Task: estimate the DFT-PBEsol result for Pb<sub>2</sub>HgSSe<sub>2</sub> [Cmc2<sub>1</sub>].
Answer: atomic volume 27.1 Å³/atom

Q: What does PET-OMat-S (machine-learned potential) give for TiNi<sub>5</sub>As [P4/mmm]?
A: The atomic volume is 12.5 Å³/atom.

Task: estimate the MS0 result for Hf<sub>4</sub>CB [I4<sub>1</sub>md].
Answer: atomic volume 16.9 Å³/atom

Q: What does DFT-PBEsol give for SbNbO<sub>4</sub> [Cmc2<sub>1</sub>]?
A: The atomic volume is 13.8 Å³/atom.
Experimentally, SbNbO4 (Pna21) has a volume of 13.47 Å³/atom (diffraction).

Task: estimate the r2SCAN+D3(BJ) result for VF<sub>4</sub> (vanadium tetrafluoride) [P2<sub>1</sub>/c] (NSP calculation).
Answer: atomic volume 11.6 Å³/atom
In the lab, VF4 (P21/c) shows a volume of 12.83 Å³/atom (diffraction).

Task: estimate the HSE06+D3(BJ) result for C<sub>28</sub>H<sub>22</sub>O<sub>2</sub>S<sub>4</sub> [P2<sub>1</sub>/c] (under an applied pressure of 1.5 GPa) (remark: doubtful: the cell isn't fully relaxed).
Answer: atomic volume 9.6 Å³/atom
In the lab, C28H22O2S4 (P21/c) at ambient pressure shows a volume of 10.96 Å³/atom (173 K, diffraction).

Q: What does Stillinger-Weber (force field) give for CdHgS<sub>2</sub> [R3m]?
A: The atomic volume is 25.0 Å³/atom.

Task: estimate the PET-OMat-S (machine-learned potential) result for Mn2Ag5Ga [Pbam] (remark: not the ground state).
Answer: atomic volume 17.0 Å³/atom

Task: estimate the CHGNet 0.3.0 (machine-learned potential) result for V<sub>2</sub>GaC MAX phase (biaxial ε<sub>∥</sub> = +1%, (0001) plane).
Answer: atomic volume 12.2 Å³/atom

Q: What does DFT-PBEsol give for SrAg<sub>3</sub>Ga<sub>2</sub> [P6/mmm]?
A: The atomic volume is 20.2 Å³/atom.

Task: estimate the MACE-MPA-0 (machine-learned potential) result for TiNbSi<sub>4</sub> [F222].
Answer: atomic volume 14.5 Å³/atom

Q: What does SOGGA give for TaNi<sub>2</sub>B<sub>4</sub> [Immm] (under an applied pressure of 1.5 GPa)?
A: The atomic volume is 8.4 Å³/atom.